Simulation summary

| Crystal | Symmetry | Functional | Remark | Cell volume per atom [Å^3/atom] | experiment |
|---|---|---|---|---|---|
| NiPd3Pt2Si3 | Amm2 | SevenNet-l3i5 (machine-learned potential) | - | 14.1 | - |
| ordered Hf0.5Ti0.5Si2 | No. 22 | MACE-MPA-0 (machine-learned potential) | - | 15.2 | - |
| LiCuO2 | C2/m | GGA-PBEsol | - | 9.3 | - |
| 2H-lanthanum(II) bromide | No. 194 | PBE+D3(BJ) | - | 32.9 | volume 33.71 Å³/atom (diffraction) |
| epsilon-GaTe | P-6m2 | r2SCAN+D3(BJ) | - | 30.4 | GaTe (C2/m): volume 29.94 Å³/atom (diffraction) |
| W4TaMo3 | Pm | GGA-PBEsol | - | 16.0 | - |
| Al2AsP | P3m1 | MACE-MPA-0 (machine-learned potential) | - | 22.1 | - |
| Hf3SnO8 (hafnium tin oxide) | No. 42 | GGA-PBEsol | doubtful: the cell's symmetry or starting geometry may have kept it from a lower structure | 11.0 | - |
| GeSb2SeTe3 | No. 160 | rev-vdW-DF2 | - | 29.9 | - |
| ordered InSb0.75P0.25 | No. 215 | PET-OMat-S+D3(BJ) (machine-learned potential) | - | 32.6 | - |
| La4Si3O12 | R-3m | MACE-MPA-0 (machine-learned potential) | - | 11.1 | - |
| ordered In0.75Ga0.25N | No. 215 | SevenNet-l3i5+D3(BJ) (machine-learned potential) | - | 14.6 | - |